First-principles data

Li$_2$ZrF$_6$ (lithium hexafluorozirconate) [P$\bar{3}$1m] by r2SCAN+rVV10, at 300 K with vibrations => equilibrium volume at 300 K (r2SCAN + phonons) 11.05 Å³ per atom [experiment: volume 11.09 Å³/atom (diffraction)]
wolframite indium tantalate [P2/c] by r2SCAN, at 300 K with vibrations => equilibrium volume at 300 K (r2SCAN + phonons) 12.18 Å³ per atom [experiment: volume 11.98 Å³/atom (diffraction)]
Mn2O2(SeO4) [C2] by r2SCAN, at 300 K with vibrations => equilibrium volume at 300 K (r2SCAN + phonons) 11.65 Å³ per atom
α-manganese(II) sulfide [Fm$\bar{3}$m] by r2SCAN, at 300 K with vibrations => equilibrium volume at 300 K (r2SCAN + phonons) 17.52 Å³ per atom [experiment: volume 17.82 Å³/atom (diffraction)]